Benchmark for γ-Fe2WO6

Volume. Calculations give 10.59 Å³/atom with r²SCAN+U, 10.4 Å³/atom with r²SCAN+rVV10, 10.5 Å³/atom with hybrid DFT (HSE06), 10.5 Å³/atom with r²SCAN+U+rVV10 and 10.49 Å³/atom with DFT (r2SCAN). Experiment gives 10.59 Å³/atom (diffraction).